First-principles data

crystal & space group & system & method & remark & result & experiment \\
\hline
monoclinic Ga2Li2S3Te & C2, monoclinic & - & PBEsol+D3(BJ) & - & computed E_g^dir 2.533 eV & - \\
tetragonal SnCa2SiP4 & I-4, tetragonal & - & SOGGA11 & doubtful: it relaxed to a cell whose proportions differ from the given one's by over 8% & computed E_g^dir 1.412 eV & - \\
C14H14N4O6 & P-1 & - & r2SCAN+D3(BJ) & - & computed E_g^dir 2.284 eV & - \\
orthorhombic barium magnesium fluoride (BaMgF4) & Cmcm, orthorhombic & uniaxial ε_[010] = +3%, ε_⊥ = 0 & SCAN0 & - & computed E_g^dir 10.25 eV & unstrained BaMgF4 (Cmc21): optical gap = 9.5 eV (absorption onset from transmission and excitation spectra) \\
CTAS (Ca3Al3Si2TaO14) & - & - & hybrid DFT (HSE06) & - & computed E_g^dir 6.494 eV & - \\
trigonal HfMg4SiO8 & P3m1, trigonal & - & DD-r2SCANH & - & computed E_g^dir 7.712 eV; median photon energy of the optical transitions 14.28 eV & - \\
tetragonal Al7NSb6 & I-4m2, tetragonal & - & hybrid DFT (HSE06) & - & computed E_g^dir 1.035 eV & - \\
monoclinic phosphoric acid (H3PO4) & Cm, monoclinic & 1 GPa & r2SCAN+D3(BJ) & - & computed E_g^dir 7.106 eV & - \\